Simulation summary

## Mn1 O2 in Pnnm, #58, external pressure of 4.5 GPa
TASK results
maximum local spin moment: 3.091 μB
expt.: Mn1 O2 (P42/mnm) at ambient pressure: ordered moment 2.34 μB (for Mn)

## ordered In0.5Ga0.5Se0.5S0.25Te0.25 in Cm, #8
rVV10 results
cell volume per atom: 28.8 Å³ per atom

## Cu2NiCo in P4/mmm
EAM (force field) results
cell volume per atom: 11.4 Å³ per atom

## ordered Mg0.25Cd0.25Hg0.25Zn0.25O in Cm, #8
r2SCAN results
a-axis lattice constant: 11.20 Å
b-axis lattice constant: 3.357 Å
unit cell dimension c: 6.072 Å
ρ_calc: 6.879 g/cm³
mean nearest-neighbour (NN) spacing: 2.025 Å
interaxial angle β in the conventional cell: 99.26 °